A15 Mo₃Si (-3% biaxial strain in the (110) plane) was studied in SCAN, where its calculated band gap equals 0.0 eV. Experimentally, unstrained Mo3Si (Pm-3n) has a band gap of 0 eV (a metal, no gap).